First-principles data

Calculations on NbTiSe3Te (P3m1, #156) with r²SCAN+rVV10 yield a volume of 23.3 Å³ per atom. With GGA-PBE, we obtain for Hf2N2O (Cc, #9) a density of 10.51 g/cm³, a mean distance to the nearest neighbour of 2.057 Å, a lattice constant a of 9.373 Å, a lattice constant b of 5.526 Å, a lattice constant c of 5.853 Å and a β of the conventional cell of 123.3 °. Calculations on B2Te5 (I4/m) with PET-OMAD-S (machine-learned potential) yield an energy of formation of 0.24 eV per atom. Calculations on Zr3Sn (Fm-3m, #225) with r²SCAN (remark: without LO-TO splitting) yield a top optical phonon of 180 cm⁻¹. Measurements on AlN (P63mc) find a volume of 10.43 Å³/atom (diffraction). With RPBE+D4, we obtain for aluminum nitride (F-43m, #216) a volume of 10.3 Å³ per atom. Calculations on an atomically thin sheet of MoSSe (biaxially strained in plane by -1%) with GFN1-xTB (tight binding) yield a calculated band gap of 1.40 eV. With PW91, we obtain for TiTa2Si6 (C222) (-0.8% uniaxial strain along [100]) a density of states within about 0.2 eV of the Fermi level of 0.237 states/eV per atom. Calculations on BaSc2B2O7 (R32, #155) with GGA-PBE (remark: doubtful) yield a hole mass (harmonic mean over directions) of 2.697 m_e.